First-principles data

GaPt2Pu2 (#127) by r²SCAN (remark: not the ground state) → volume 21.7 Å³/atom
FeHfSb (#186) by SevenNet-0 (machine-learned potential) → volume 18.2 Å³/atom
chalcopyrite CdGeP2, biaxial ε∥ = +1.6%, (110) plane by PET-OMAD-S (machine-learned potential) → volume 22.6 Å³/atom [lab value: unstrained CdGeP2 (I-42d): volume 22.15 Å³/atom (diffraction)]
L12 Pt3Sn by HSE → volume 16.2 Å³/atom [lab value: volume 16.00 Å³/atom (diffraction)]
As3Mg2PSn2 (#6) by r²SCAN → volume 27.0 Å³/atom
1T-NbSe2, [11-20] axis strained uniaxially by +2.4% by DFT-LDA → volume 20.6 Å³/atom [lab value: unstrained NbSe2 (P-6m2): volume 22.24 Å³/atom (diffraction)]
Al6TeSe2S3 (P3m1) by rev-vdW-DF2 → volume 24.4 Å³/atom
Se6TaTe2W3 (#187) by r2SCAN+D3(BJ) → volume 21.9 Å³/atom
HfSb (P63/mmc) by GGA-PBEsol → volume 23.6 Å³/atom
CoTa2W (#166) by PET-OMat-S (machine-learned potential) → volume 16.1 Å³/atom
Al2CdHfO6 (#187) by GGA-PBEsol → volume 12.2 Å³/atom
kesterite-type Cu2GeTe4Zn by optPBE-vdW → volume 28.6 Å³/atom
KSc2NbO6 (R3) by DFT-LDA → volume 12.2 Å³/atom
As2Sc3Se (#164) by vdW-DF-cx → volume 20.1 Å³/atom
Ti2HfVN4 (R3m), -1.5% biaxial strain in the (0001) plane by MACE-MPA-0 (machine-learned potential) → volume 9.8 Å³/atom
AlPt7 (#225), [111] axis strained uniaxially by +3% by r2SCAN+SOC → volume 15.2 Å³/atom
Al2CuHf2Ni3 (#156), at 6 GPa by GGA-PBEsol → volume 13.7 Å³/atom
MoRu2Si3Zr3 (#38) by r²SCAN → volume 16.1 Å³/atom
AlB2-type B2Cr by r²SCAN (remark: doubtful) → volume 7.9 Å³/atom [lab value: volume 7.82 Å³/atom (diffraction)]
Al5As2N2P (#160), R3m configuration, 10% heteroatomic pairs by MACE-MPA-0 (machine-learned potential) → volume 17.2 Å³/atom
C10H7Cl2NO3S (#2) by HSE06+D3 → volume 12.4 Å³/atom
O8Sr2W3 (#12) by r²SCAN → volume 13.4 Å³/atom
cubic antiperovskite Ba3OSn, biaxial ε∥ = +3.6%, (110) plane by r²SCAN → volume 34.5 Å³/atom [lab value: unstrained Ba3OSn (Pm-3m): volume 32.34 Å³/atom (diffraction)]
CdMgO2 (#122) by SevenNet-0 (machine-learned potential) → volume 14.5 Å³/atom